(010)-oriented In₂GaAl₂P₅ surface (Cm), 4.0 Å thick layer by r2SCAN meta-GGA => ionization potential 5.92 eV
As2Te3, sheet by rSCAN => ionization potential 4.89 eV
ordered In₀.₅Al₀.₅N, (112̄0)-oriented slab, thickness ≈ 8 Å, indices referred to the ordered cell, Sc substituted for the outermost In by HSE06 hybrid DFT => ionization potential 4.94 eV
Ca4PSbO (I4mm), (100) surface, 4.5 Å film by DFT-LDA => ionization potential 2.30 eV
black As, two-dimensional structure, 2 ML by PBE+D3(BJ) => ionization potential 4.16 eV
InGaSb2 (Pmn21), (100) surface, 6.6 Å film by HSE06 hybrid DFT => ionization potential 5.27 eV
(010)-oriented Ge₃SSeTe surface (Cm), 8.0 Å thick layer by PW91 => ionization potential 5.01 eV
Bi₂Te₃ (R3̄m), two-dimensional structure, 1L by HSEsol => ionization potential 5.79 eV [experiment: Bi2Te3 (R-3m): ionisation energy = 5.3 eV (photoemission threshold)]
(010)-oriented Ag₂Se surface (Cmcm), 3.9 Å thick layer by DFT (PBE) => ionization potential 5.17 eV
(100)-oriented ordered Hf₀.₅Ti₀.₅O₂ surface (C2), 4.8 Å thick layer by DFT (PBE) => ionization potential 7.95 eV
(112̄0)-oriented Al₂CO surface (P6̄m2), 3.5 Å thick layer by HSEsol => ionization potential 6.12 eV
(112̄0)-oriented Y₃C₂Br surface (P3̄m1), 7.2 Å thick layer by HSE06@PBE => ionization potential 2.94 eV
(110)-oriented ordered K₀.₅Na₀.₅H surface (P4/mmm), 12.8 Å thick layer by DFT-LDA => ionization potential 3.84 eV
(100)-oriented ordered Mg₀.₈Cd₀.₂S surface (I4̄m2), 6.0 Å thick layer by DFT (PBEsol) => ionization potential 6.00 eV
(100)-oriented Rb₂S₃ surface (Cmc2₁), 11.0 Å thick layer by DFT (PBEsol) => ionization potential 4.52 eV
YCl₃ (C2/m), two-dimensional structure, 1L by PBE+D3(BJ) => ionization potential 8.34 eV
(101̄0)-oriented Ca₂PbF₆ surface (P3̄m1), 3.5 Å thick layer by DFT (PBE) => ionization potential 7.58 eV
LiBiCl₄ (C2/m), two-dimensional structure, 1L by PBEsol+D3(BJ) => ionization potential 7.44 eV
(100)-oriented t-HfO₂ surface, 5.4 Å thick layer by DFT (PBE) => ionization potential 4.72 eV
(110)-oriented zincblende ZnS surface (F4̄3m), 15.2 Å thick layer by DFT (PBE) => ionization potential 6.03 eV [experiment: ionisation energy = 7.5 eV ((110) face, photoemission)]
BiTeI (P3m1), sheet, 2 layers by revPBE+D3(BJ) (remark: doubtful) => ionization potential 4.91 eV
(010)-oriented ordered Sn₀.₅Ge₀.₅N surface (Ima2), 3.9 Å thick layer by RPBE => ionization potential 4.73 eV
BiSbS2I2 (Pmc21), sheet, 2 layers by PBE+D3(BJ) => ionization potential 6.20 eV
(0001)-oriented Y₂O₃ surface (R3̄c), 14.9 Å thick layer by DFT-LDA => ionization potential 3.80 eV
ordered In₀.₅Ga₀.₅Se (P6₃mc), two-dimensional structure, 3 ML by rSCAN (remark: doubtful) => ionization potential 5.42 eV
(110)-oriented zincblende Si₀.₅Ge₀.₅ surface, 9.8 Å film with H-terminated surfaces by DFT (PBEsol) => ionization potential 4.49 eV
(100)-oriented chalcostibite CuSbS₂ surface, 9.2 Å thick layer by HSE06 hybrid DFT => ionization potential 5.21 eV [experiment: CuSbS2 (Pnma): ionisation energy = 4.98 eV (thermally treated, after in vacuo surface cleaning, residual Na and oxide, XPS)]
SrZnPF, (100) film, about 8 Å thick by PBE+D3(BJ) => ionization potential 3.87 eV
MgZnO2 (Cm), (010) surface, 4.9 Å film by PBE+D3 => ionization potential 5.68 eV
SrCdSbF (P4/nmm), (100) surface, 4.4 Å film by HSE06@PBE => ionization potential 3.89 eV
(110)-oriented 3C-SiC surface (F4̄3m), 6.2 Å film with H-terminated surfaces by PBEsol+D3(BJ) => ionization potential 5.15 eV
orthorhombic SnSe (Pnma), two-dimensional structure, 3 ML by DFT-LDA => ionization potential 4.69 eV [experiment: SnSe (orthorhombic (GeS-type, Pnma)): ionisation energy = 4.92 eV ((100) face, XPS secondary cut-off)]